First-principles data

α-GaPO$_4$ / r2SCAN meta-GGA / volume: 12.8 Å³/atom [experiment: volume = 12.74 Å³/atom (293 K, diffraction)]
Ta$_2$CoB$_2$ (Immm) / r2SCAN meta-GGA / volume: 10.9 Å³/atom